At the r²SCAN level, orthorhombic strontium plumbate shows a volume of 14.8 Å³/atom. Experiment gives it a volume of 14.54 Å³/atom (diffraction).